First-principles data

Calculations on GaBNAs in P6̄m2, No. 187 (-1% biaxial strain in the (0001) plane) with LDA (VWN) yield a calculated smallest direct gap of 0.375 eV.
With mTASK, we obtain for Ga₃In₃PAs₅ in Pmm2, No. 25 a calculated smallest direct gap of 0.986 eV.
Calculations on β-cristobalite SiO₂ in I4̄2d, No. 122 (+1.6% biaxial strain in the (001) plane) with HSE yield a calculated smallest direct gap of 7.484 eV, a strain energy E_s of 0.735 meV/atom and an average in-plane stress (σ_xx + σ_yy)/2 (tensile > 0) of 0.889 GPa. Experimentally, unstrained SiO2 (P42/mnm) has an optical gap of 8.75 eV (single crystal, 290 K, optical absorption threshold).
With GGA-PBEsol, we obtain for SnPb₄STe₄ in R3̄m, No. 166 (+1% biaxial strain in the (10-10) plane) a calculated smallest direct gap of 0.369 eV.
Calculations on 3R β-CuCNS in R3m (+1% uniaxial strain along [11-20]) with PBEsol0 yield a calculated smallest direct gap of 4.342 eV. In experiments on CuCNS (rhombohedral beta-CuCNS, R3m), the smallest direct gap is 3.84 eV (film, UV-vis absorption).
With HSE, we obtain for Au₂CsPSe₄ in I222, No. 23 (at 1.5 GPa) a calculated smallest direct gap of 2.107 eV.
With M08-SO, we obtain for 1T-HfSe₂ in P3̄m1, No. 164 a calculated smallest direct gap of 4.523 eV. Measurements on HfSe2 (P-3m1) find a smallest direct gap of 2.02 eV (1T, reflectivity).
Calculations on K2CdSnO4 in I-4 with DD-r2SCANH yield a calculated smallest direct gap of 4.623 eV.
With GGA-PBEsol, we obtain for NaBHfO₄ in I4̄, No. 82 (on the lattice of NaBTiO4) a calculated smallest direct gap of 4.687 eV.
Calculations on CuAuF₆ in R3̄, No. 148 (+3% shear strain between [0001] and [11-20]) with HLE17 yield a calculated smallest direct gap of 0.383 eV.
Calculations on TaNaAs₂ in I4̄2d, No. 122 with HSEsol yield a calculated smallest direct gap of 1.390 eV.
With HSE, we obtain for AlBP₂ in Pmn2₁, No. 31 (+1.6% uniaxial strain along [001]) a calculated smallest direct gap of 1.441 eV.
With r2SCAN+D3(BJ), we obtain for K₂GeBr₄ in C2/m, No. 12 (+1% biaxial strain in the (001) plane) a calculated smallest direct gap of 2.813 eV.
Calculations on CaGeAs₂O₈ in C2/m, No. 12 with N12-SX yield a calculated smallest direct gap of 5.086 eV.
Calculations on ordered SnS₁.₇₅Te₀.₂₅ in R3m, No. 160 with HSE yield a calculated smallest direct gap of 1.176 eV, a harmonic mean of the directional hole effective masses of 0.829 m₀, an isotropic shear modulus μ (Hill approximation) of 26.65 GPa, a modulus of elasticity (Hill average) of 66.08 GPa, a C11 of 78.08 GPa and a C12 of 23.07 GPa.
With HSE, we obtain for CsClF₆ in R3̄m, No. 166 a calculated smallest direct gap of 4.741 eV, an isotropic shear modulus μ (Hill approximation) of 3.98 GPa, a modulus of elasticity (Hill average) of 10.44 GPa, a C11 of 14.69 GPa, a C12 of 6.10 GPa and a C13 of 6.51 GPa.
With GFN1-xTB (tight binding), we obtain for B₃NP₂ in Imm2, No. 44 (+2.4% uniaxial strain along [001]) a calculated smallest direct gap of 2.348 eV.
With DD-RSH-CAM, we obtain for SnSrCs₂Cl₆ in Fm3̄m, No. 225 a calculated smallest direct gap of 5.823 eV.
With GGA-PBEsol, we obtain for MgCd₅S₅Se in P3m1, No. 156 a calculated smallest direct gap of 1.248 eV.
With SCAN, we obtain for GaVO4 in I-4 a calculated smallest direct gap of 4.225 eV.
With HSE, we obtain for LuNaO₂ in R3m, No. 160 (on the lattice of NaScO2) a calculated smallest direct gap of 6.097 eV.
With vdW-DF, we obtain for KCsS in R3̄m, No. 166 (on the lattice of CsRbS) a calculated smallest direct gap of 2.000 eV.
With r2SCANh, we obtain for Zn₇SeTe₆ in R3m, No. 160 a calculated smallest direct gap of 1.765 eV.
Calculations on Zn₃Cd₃S₂Te₄ in Cm, No. 8 with HSE yield a calculated smallest direct gap of 1.020 eV.
With DD-RSH-CAM, we obtain for ScGaN2 in R-3m (-1% uniaxial strain along [0001]) a calculated smallest direct gap of 4.217 eV.
Calculations on monoclinic Cu₂SiS₃ in Cc, No. 9 (+1.2% uniaxial strain along [001]) with GGA-PBEsol yield a calculated smallest direct gap of 1.104 eV. In experiments on unstrained Cu2SiS3 (Cc), the band gap is 2.56 eV (powder).
With HSE, we obtain for AlAuHf in F4̄3m, No. 216 (+1% biaxial strain in the (001) plane, other dimensions held) a calculated smallest direct gap of 1.091 eV.
With GGA-PBEsol, we obtain for TiCs₂Br₅I in I4mm, No. 107 (+0.5% biaxial strain in the (110) plane) a calculated smallest direct gap of 1.146 eV.
Calculations on SiH in R3̄m, No. 166 with HSE06+D3 yield a calculated smallest direct gap of 3.156 eV.
Calculations on BiNbO₅ in P4/n, No. 85 with RS-DDH yield a calculated smallest direct gap of 2.266 eV.
With r2SCAN+D3(BJ)-ATM, we obtain for Zn₂CdBeO₄ in R3m, No. 160 a calculated smallest direct gap of 0.882 eV.
With DFT-LDA, we obtain for SrSO4 in I41/amd (on the lattice of CaSO4) a calculated smallest direct gap of 6.707 eV.